With PBEsol+DMFT, we obtain for Ni8Al (space group I4/mmm) a theoretical E_g of 0.0 eV.

Calculations on GaAsAl4N2P4 (space group Cm) with r2SCAN meta-GGA yield an atomic volume of 17 Å³ per atom.

With DFT (PBEsol), we obtain for Mg2SiGeO6 (space group P1) (+1.5% axial strain in the [001] direction) (remark: doubtful: it relaxed to a cell whose proportions differ from the given one's by over 8%) a m_h* (harmonic average over directions) of 1.481 m₀, a strain energy per atom of 0.646 meV atom⁻¹ and an axial stress under uniaxial loading (tensile positive) of 1.155 GPa.

Calculations on InAl5Sb6 (space group Pm) (+1% biaxial (001) strain at constant perpendicular cell length) with HSE06@PBE yield a theoretical E_g of 1.5 eV.

Calculations on Cu3AgGe2S4Se2 (space group P1) with r2SCAN meta-GGA yield an atomic volume of 20 Å³ per atom.

Calculations on NbAg3 (space group P4/nmm) (-1.5% axial strain in the [001] direction) with r2SCAN+rVV10 yield a reflectivity at 589 nm of 67.67 %, a n(589 nm) of 2.097, an extinction coefficient at 589 nm of 4.043, a n(193 nm) of 1.039 and an extinction coefficient at 193 nm of 1.808.

Calculations on ZrSnSe2Te2 (space group P-3m1) (biaxial ε_∥ = +3%, (0001) plane) with r2SCAN+D3(BJ) yield an atomic volume of 30 Å³ per atom.

Calculations on K2CaCl4 (space group I4/mmm) with DFT-LDA yield an atomic volume of 29 Å³ per atom.

With revTPSS, we obtain for NaLiBeGeSe4 (space group I-4) (ε = +1% along [001], all other strain components zero) a m_h* (harmonic average over directions) of 0.651 m₀, a strain energy per atom of 0.139 meV atom⁻¹ and an axial stress under uniaxial loading (tensile positive) of 0.313 GPa.

Calculations on chalcopyrite CuAlSe2 (biaxial ε_∥ = +3%, (100) plane) with HSE06 hybrid DFT yield a theoretical E_g of 2.2 eV. Experiment gives unstrained CuAlSe2 (I-42d) a band gap of 2.61 eV (diffuse reflectance).

With r2SCAN meta-GGA, we obtain for Ta6CrOsRu4 (space group Immm) (under an applied pressure of 3 GPa) a DOS within ~0.4 eV of E_F of 0.815 states/eV per atom.

With DFT (PBEsol), we obtain for TiCoRhSi (space group Cmmm) (biaxial ε_∥ = +1%, (001) plane) a DOS within ~0.4 eV of E_F of 0.649 states/eV per atom, a strain energy per atom of 3.357 meV atom⁻¹ and a mean in-plane stress σ_∥ (positive = tensile) of 4.453 GPa.